Task: estimate the PBE result for tetragonal HfVN2 (P4/mmm, No. 123) (remark: not the ground state).
Answer: density 10.14 g/cm³, nearest-neighbor distance averaged over all atoms 2.191 Å, cell parameter a 3.099 Å, length of lattice vector c 4.391 Å and average distance from the V site to its 6 nearest neighbors 2.192 Å

Q: What does PBE+D3(BJ) give for trigonal Te (P3121, No. 152) (-4.5% axial strain along [1-100] at fixed cross-section)?
A: The wavenumber of the lowest-lying optical phonon at the Brillouin zone centre (negative if imaginary) is 75.95 cm-1.

Task: estimate the rev-vdW-DF2 result for trigonal Si3C2Sn (P3m1, No. 156) (at 2 gigapascals).
Answer: density of states within about 0.2 eV of the Fermi energy 0.292 states/eV per atom

Task: estimate the PBE+U result for trigonal Na6Ti2CrF18 (P321, No. 150).
Answer: max. atomic spin moment ms 2.000 Bohr magnetons

Task: estimate the GW (G0W0@PBEsol) result for 2H-CuGaO2 (P63/mmc, No. 194).
Answer: computed band gap 1.88 eV
Experiment gives CuGaO2 (delafossite) an optical gap of 3.6 eV (direct absorption edge).

Task: estimate the PET-OMat-S (machine-learned potential) result for Ta2O5 (Cmmm) (+3% uniaxial strain along [100]).
Answer: atomic volume 14.3 Å^3/atom
In experiments on unstrained Ta2O5 (Pmmm), the volume is 12.73 Å³/atom (diffraction).

Task: estimate the PBE result for cubic BaCaMgTeO6 (F-43m, No. 216) (with the lattice vectors of BaSrMgTeO6).
Answer: directional harmonic mean hole mass ⟨1/mh*⟩⁻¹ 1.189 mₑ

Q: What does PET-OMat-S (machine-learned potential) give for orthorhombic Mo2PtAg (Pmm2, No. 25)?
A: The B0 is 214 GPa.

Task: estimate the PBE result for cubic Mn4P (Pm-3m, No. 221) (remark: not the ground state).
Answer: density of states within about 0.2 eV of the Fermi energy 0.845 states/eV per atom, spin polarization near the Fermi level -6.17 %, G_Hill 32.77 GPa, Young's modulus (Voigt–Reuss–Hill average) 86.02 GPa, C11 182.9 GPa and C12 23.12 GPa

Q: What does PBE give for monoclinic TaVS5 (P2/m, No. 10) (at 4 gigapascals)?
A: The density of states within about 0.4 eV of the Fermi energy is 0.468 states/eV per atom.

Q: What does rev-vdW-DF2 give for orthorhombic WMoO6 (Amm2, No. 38) (under biaxial strain of +1.5% in the (001) plane)?
A: The atomic volume is 12.9 Å^3/atom.

Q: What does PBE give for rhombohedral Ba4HfO6 (R-3c, No. 167) (under biaxial strain of +0.5% in the (0001) plane)?
A: The strain energy is 0.375 meV atom⁻¹ and the average in-plane stress (tensile positive) is 0.765 GPa.